Simulation summary

formula, symmetry, case, functional, remark, result, measured
CoNiCu, "I4mm, #107", -, PBE, -, electronic DOS in a window of about ±0.2 eV centered on the Fermi energy 0.903 states/eV per atom; average electron speed at the Fermi level 3.148 10⁵ m/s; spin polarization near the Fermi level -64.41 %; maximum local spin moment 1.719 μB, -
Sn3ZnO4, "Pmm2, #25", -, PBE+D3(BJ), -, CBM effective mass 0.48 mₑ, -
IrCo3Si4, "R3, #146", -, rVV10, -, elastic tensor component C44 90.19 GPa; Poisson's ratio (Voigt–Reuss–Hill average) 0.314; longitudinal wave velocity of the polycrystalline aggregate 6.313 km s⁻¹; polycrystalline transverse sound velocity 3.289 km s⁻¹; elastic-constant Debye temperature TD 481.4 K, -
Zr3Si, P42/n, -, r2SCAN, -, theoretical band-gap energy 0.00 eV, "band gap 0 eV (Ti3P type, a metal, no gap)"
MnS2, "Pnnm, #58", -, MACE-MPA-0 (machine-learned potential), not the ground state, average volume per atom 13.8 Å3/atom, MnS2 (Pa-3): volume 18.76 Å³/atom (diffraction)
KGeAsCl2, "P-6m2, #187", -, r2SCAN, -, theoretical band-gap energy 0.00 eV, -
Al2NAs, "P3m1, #156", -, MACE-MPA-0 (machine-learned potential), -, average volume per atom 16.0 Å3/atom, -
Ga3Al3AsSb5, P3m1, -, LDA, -, average volume per atom 27.4 Å3/atom, -
NiCr3O7, R-3, -, PBE+U, -, average volume per atom 11.5 Å3/atom, -
tetragonal perovskite PbTiO3, -, +1% equibiaxial strain in (001), SCAN, doubtful: it relaxed to a cell whose proportions differ from the given one's by over 8%, average volume per atom 12.8 Å3/atom, "unstrained PbTiO3 (P4mm): volume 12.66 Å³/atom (90 K, diffraction)"
W3NbGe2Si6, "C2/m, #12", -, PBE, -, Nb-site bond length averaged over the 10 nearest neighbours 2.678 Å, -
SiGe, Pmm2, -, MACE-MPA-0 (machine-learned potential), -, G_VRH 43.64 GPa; Young's modulus (Voigt–Reuss–Hill average) 110.2 GPa, -
Sr2ZrTiO6, "Amm2, #38", relaxed from orthorhombic Amm2, rigid-ion Morse (force field), doubtful, G_VRH 101.4 GPa; Young's modulus (Voigt–Reuss–Hill average) 254.9 GPa; Poisson's ratio (Voigt–Reuss–Hill average) 0.257; longitudinal wave velocity of the polycrystalline aggregate 7.781 km s⁻¹; polycrystalline transverse sound velocity 4.452 km s⁻¹; elastic-constant Debye temperature TD 621.3 K, -
Ge3Si, R3m, -1% biaxial strain in the (10-10) plane, PBE, -, E_strained − E_unstrained 2.200 meV per atom; avg. in-plane stress (+ = tension) -1.562 GPa, -
RuNiSi2, "P4/mmm, #123", -, AM05, doubtful, average electron speed at the Fermi level 4.811 10⁵ m/s, -
AgNiVO4, "Pnma, #62", -, PBE+U, -, lattice parameter along the a axis 9.506 Å; unit-cell parameter b 6.700 Å; lattice constant c 5.360 Å, -
PtNiSi, "Amm2, #38", -, MACE-MPA-0 (machine-learned potential), -, E_form -0.58 eV/atom, -
Pb3Se2Te, C2/m, -, HSE06@PBE, -, theoretical lowest direct bandgap 0.510 eV, -
hcp Ca, P63/mmc, started as hcp, PET-OMat-S (machine-learned potential), -, average volume per atom 42.4 Å3/atom, "Ca (Fm-3m): volume 43.93 Å³/atom (298 K, diffraction)"
Zn3PAs, "Cmme, #67", -, r2SCAN, -, electronic DOS in a window of about ±0.2 eV centered on the Fermi energy 0.128 states/eV per atom, -
AgIn, "C2/m, #12", -, r2SCAN, -, lowest Γ-point phonon frequency excluding acoustic modes (imaginary reported as negative) 56.86 cm-1, -
Ge2CO6, "C222, #21", -, LDA, -, CBM effective mass 0.54 mₑ, -
CrN, I4/mmm, +2.4% shear strain between [100] and [001], PBEsol, -, maximum local spin moment 1.869 μB; E_strained − E_unstrained 1.321 meV per atom; shear stress 2.074 GPa, "unstrained CrN (phase not stated): ordered moment 2.36 μB (for Cr, 4.2 K, low-temperature distorted phase, neutron diffraction)"
SiO2, "Cc, #9", -3.6% uniaxial strain parallel to [010], BKS (force field), doubtful: it relaxed to a cell whose proportions differ from the given one's by over 8%, E_strained − E_unstrained 3.502 meV per atom; uniaxial normal stress (compression negative) -2.060 GPa, -
GaAlInP3, P3m1, P3m1 order with 33% unlike pairs, GFN1-xTB (tight binding), -, average volume per atom 23.1 Å3/atom, -
CaAl2SnO6, R32, at 5 GPa, r2SCAN, doubtful, harmonic mean of the directional hole effective masses 1.889 mₑ, -
TaVSe5, I4mm, at 2 GPa, vdW-DF-cx, -, electronic DOS in a window of about ±0.2 eV centered on the Fermi energy 0.641 states/eV per atom, -
PdTe2, "P-3m1, #164", 3 GPa, MACE-MPA-0 (machine-learned potential), without LO-TO splitting, ω_max(Γ) 162 cm-1, -
VCoNiSi3, "R3m, #160", +3.6% uniaxial strain parallel to [0001], r2SCAN, -, average Poisson strain -0.827 %, -
ReSSe, "R3m, #160", cell parameters taken from HfSSe, rev-vdW-DF2, -, average nearest-neighbor distance 2.503 Å; Re-site bond length averaged over the 6 nearest neighbours 2.522 Å, -
MgZn2S3, P3m1, at 2 GPa, rev-vdW-DF2, -, theoretical lowest direct bandgap 2.244 eV, -
Ba4PbTi5O15, P4/mmm, -0.5% uniaxial strain along [110], r2SCAN, -, average Poisson strain 0.116 %, -